Q: What does r2SCAN give for BaPt3P4 in P6/mmm?
A: The magnetization M is 0.00 μB/atom.

Task: estimate the r2SCAN, for the best-conducting or the mean polarisation result for LiMoO3 in R3c.
Answer: lowest plasmon energy for the most conductive or the average polarisation 2.23 eV

Task: estimate the r2SCAN+rVV10 result for LiTlI2 in P63/mmc.
Answer: density 5.74 g/cm3 and atomization energy per atom 2.72 eV per atom

Q: What does r2SCAN+rVV10 give for Rb2KBi in P6_3/mmc?
A: The formation energy is -0.50 eV per atom.

Task: estimate the r2SCAN result for KAgBi2S4 in Cmc2_1.
Answer: magnetization M 0.00 μB/atom

Task: estimate the r2SCAN result for LiCa2PtN2 in Pmmm.
Answer: room-temperature resistivity 3.9 μΩ·cm

Task: estimate the HSE06 result for Li2TlSb in Fm-3m.
Answer: theoretical bandgap 0.51 eV

Task: estimate the r2SCAN+rVV10 result for lutetium oxide hydroxide in P2_1/m.
Answer: formation energy -2.89 eV per atom

Q: What does r2SCAN+rVV10 give for Rb2ZrTe3 in Cmc2_1?
A: The theoretical smallest direct gap is 0.94 eV.

Q: What does r2SCAN give for LiCoGa2 in Fm-3m?
A: The formation energy is -0.23 eV per atom.

Task: estimate the r2SCAN result for NaCu2S2 in P4mm.
Answer: magnetization M 0.00 μB/atom

Task: estimate the r2SCAN result for cesium bismuth double molybdate in P-3m1.
Answer: r2SCAN high-frequency relative permittivity 3.24

Task: estimate the r2SCAN result for Ca2MgAsN in Ima2.
Answer: highest electromechanical coupling k² of a plate in the thickness-longitudinal mode 5.5 %, maximum longitudinal piezoelectric charge constant 11.5 pC/N, highest longitudinal piezoelectric stress constant 1.34 C/m2, largest longitudinal piezoelectric voltage constant (g_33,max) 44.4 mV m/N, hydrostatic piezoelectric charge coefficient 8.1 pC/N and maximum shear piezoelectric coefficient over all crystal orientations 10.2 pC/N

Q: What does PBEsol with the coupling to phonons give for NaPtGa2 in Fm-3m?
A: The Sommerfeld coefficient is 3.59 mJ/(mol K²).

Q: What does r2SCAN+U give for KCoO2 in I-42d?
A: The volume is 14.8 A^3/atom.
Experimentally, KCoO2 (P4/nmm) has a volume of 14.36 Å³/atom (diffraction).

Q: What does HSE06 give for potassium trifluorostannate(II) in Imm2?
A: The theoretical bandgap is 5.07 eV.

Q: What does r2SCAN+U give for CoCrF6 in P-1?
A: The maximum local magnetic moment is 3.14 Bohr magnetons, the magnetisation μ_0M is 0.13 T and the energy change from FM to the most stable non-FM ordering is -72 meV per magnetic atom.

Task: estimate the r2SCAN+rVV10, for the best-conducting or the mean polarisation result for Y8Ru4N3 in P4/mmm (wavelength: 633, thickness: 10) (remark: above a zero of ε1 at 1.47 eV that is too damped to count).
Answer: lowest plasmon energy for the most conductive or the average polarisation 12.13 eV

Task: estimate the PBEsol result for Ba2Nb2O7 in Ima2.
Answer: ε(0) 41.7

Task: estimate the r2SCAN result for gallium(III) arsenate in I-4.
Answer: formation energy -1.64 eV per atom
Experimentally, GaAsO4 (P3121) has a formation enthalpy of -240.6 kcal/mol (298 K).

Q: What does r2SCAN with spin-orbit coupling give for LaPtSi in P-6m2?
A: The average spin splitting at the Fermi level (r2SCAN) is 163 meV.

Q: What does a learned potential, quasi-harmonic to first order, on a structure that the potential relaxed and DFT didn't give for Zr5Ir3N in P63/mcm?
A: The mean linear thermal expansivity at 300 K calculated with a machine-learned force field (MLFF) is 7.9 ×10⁻⁶ K⁻¹, the linear thermal expansivity α averaged over 300–1000 K with a machine-learned force field is 8.3 ×10⁻⁶ K⁻¹, the Grüneisen γ (300 K, ML potential) is 2.05, the α_V K_T (300 K, ML potential) is 4.62 MPa/K, the MLIP-predicted coefficient of thermal expansion α_a at 300 K is 5.7 ×10⁻⁶ K⁻¹ and the linear thermal expansion coefficient along the b axis at 300 K from a machine-learned potential is 5.7 ×10⁻⁶ K⁻¹.

Q: What does r2SCAN give for SrRh2Sb2 in I4/mmm?
A: The density is 7.80 g/cm3, the atomization energy per atom is 4.29 eV per atom and the DOS(E_F) is 0.639 per eV per atom.

Q: What does r2SCAN give for Fe3V3AsTe3 in R3m?
A: The density is 6.66 g/cm3, the signed distance to the hull of all other phases (positive above) is 270 meV/atom, the atomization energy per atom is 3.92 eV per atom and the DOS(E_F) is 0.39 per eV per atom.

Q: What does r2SCAN give for Zr3F11 in C2?
A: The theoretical smallest direct gap is 0.52 eV.

Q: What does HSE06 give for Suzuki phase Na6CdCl8?
A: The theoretical smallest direct gap is 5.60 eV.

Q: What does r2SCAN+rVV10 give for TeI2 in C2/m?
A: The formation energy is -0.04 eV per atom.

Q: What does r2SCAN give for Cd(HCO2)2 in Imm2?
A: The density is 3.04 g/cm3, the signed distance to the hull of all other phases (positive above) is 220 meV/atom and the atomization energy per atom is 4.56 eV per atom.

Q: What does r2SCAN give for AgPbMgF7 in Imma?
A: The density is 4.86 g/cm3 and the atomization energy per atom is 3.79 eV per atom.

Q: What does a learned potential, quasi-harmonic to first order, on a structure that the potential relaxed and DFT didn't give for Lu2YPd3As3 in Amm2?
A: The thermal expansion coefficient along the c axis at 300 K from a machine-learned potential is 14.7 ×10⁻⁶ K⁻¹.

Q: What does a calculation of effective masses (r2SCAN on HSE06's structure, without spin-orbit coupling) give for MgGa2N2 in P6_3/mmc?
A: The average hole effective mass (r2SCAN) is 0.50 m₀, the electron DOS mass is 1.03 m₀, the smallest principal value of the conduction-band effective mass tensor is 0.45 m₀, the maximum directional electron effective mass is 0.49 m₀, the CB to CB+1 separation ΔE at the CBM k-point is 0.95 eV and the m*_DOS,h is 2.19 m₀.

Task: estimate the HSE06 result for BaSi(BO3)2 in R-3.
Answer: volume 11.0 A^3/atom